1. In2Al2AsSb3 in P-4m2, on the lattice of In2Al2PSb3: PBEsol (remark: without LO-TO splitting) highest phonon wavenumber at q = 0 (without LO–TO splitting) 334 1/cm
2. tetragonal RbMg4PAs2 in P4/mmm: LDA average volume per atom 24 Å³ per atom
3. Ba2CdCu in R3m, on the lattice of Ba2AgCu: LDA theoretical Eg 0.0 eV
4. trigonal Ga4Al4TeSe7 in P3m1, uniaxial strain ε = -2% along [11-20]: LDA theoretical Eg 0.4 eV
5. cubic triiron silicide (Fe3Si) in Fm-3m: AM05 average volume per atom 11 Å³ per atom [experiment: volume = 11.34 Å³/atom (diffraction)]
6. orthorhombic silicon carbide (SiC) in I212121, (001) in-plane biaxial strain of +1%: r2SCAN E_strain 2.169 meV per atom, half-trace of the in-plane stress tensor (compression negative) 3.244 GPa
7. Na2AcYS4 in P2/m: PBEsol average volume per atom 24 Å³ per atom
8. monoclinic Ta-Cu compound Ta5Cu in C2/m: HSE06 (remark: without LO-TO splitting) highest phonon wavenumber at q = 0 (without LO–TO splitting) 180 1/cm